Computed values

Formula	Space group	System	Method	Result	measured
MgSc2GeO6	R3	-	DD-r2SCANH	calculated widest gap in the density of states around E_F 7.481 eV; calculated energy of the lowest unoccupied state relative to the highest occupied state 7.481 eV	-
Zn4CdSe2Te3	Cm	-	MS1	calculated widest gap in the density of states around E_F 1.127 eV; calculated energy of the lowest unoccupied state relative to the highest occupied state 1.127 eV	-
GaInSTe	P-6m2	-	PBE0	calculated widest gap in the density of states around E_F 0.660 eV; calculated energy of the lowest unoccupied state relative to the highest occupied state 0.660 eV	-
Ga8AsSb7	Amm2	neutral As interstitial, 32-atom cell	HSEsol	calculated widest gap in the density of states around E_F 0.326 eV; calculated energy of the lowest unoccupied state relative to the highest occupied state 0.326 eV; total spin moment per cell 1 μB; largest single-site spin moment (m_max) 0.312 μB	-
Cd3PbS4	Pm	neutral Pb vacancy, simulation box of 32 atoms	GGA-PBEsol	calculated widest gap in the density of states around E_F 1.090 eV; calculated energy of the lowest unoccupied state relative to the highest occupied state 1.090 eV	-
AlCrF6	P-31c	neutral Cr vacancy, simulation box of 48 atoms	HSE06	calculated widest gap in the density of states around E_F 1.632 eV; calculated energy of the lowest unoccupied state relative to the highest occupied state 0.055 eV; total spin moment per cell 12 μB; largest single-site spin moment (m_max) 2.562 μB	-
reidite (zirconium orthosilicate)	-	-	HSE12s	calculated widest gap in the density of states around E_F 6.438 eV; calculated energy of the lowest unoccupied state relative to the highest occupied state 6.438 eV	ZrSiO4 (amorphous): band gap = 6.0 eV
InGaAl2O6	R3m	Zn substituting for Ga, 1 in 4	r2SCAN+rVV10	calculated widest gap in the density of states around E_F 2.818 eV; calculated energy of the lowest unoccupied state relative to the highest occupied state 0.000 eV	-
orthorhombic perovskite potassium niobium oxide	-	neutral C interstitial defect, simulation box of 30 atoms	DD-RSH-CAM	calculated widest gap in the density of states around E_F 2.395 eV; calculated energy of the lowest unoccupied state relative to the highest occupied state 2.395 eV	-
AlSiCN	P3m1	Si-site Bi, sublattice concentration 1/18	M06-SX	calculated widest gap in the density of states around E_F 2.365 eV; calculated energy of the lowest unoccupied state relative to the highest occupied state 1.017 eV; total spin moment per cell 1 μB; largest single-site spin moment (m_max) 0.198 μB	-
Al4In2As5Sb	P3m1	-	B3LYP	calculated widest gap in the density of states around E_F 1.320 eV; calculated energy of the lowest unoccupied state relative to the highest occupied state 1.320 eV	-
cubic zinc dioxide	-	Zn-site Mg, sublattice concentration 1/16	r²SCAN	calculated widest gap in the density of states around E_F 2.942 eV; calculated energy of the lowest unoccupied state relative to the highest occupied state 2.942 eV	ZnO2 (Pa-3): band gap = 4.6 eV (nanostructure, optical absorption)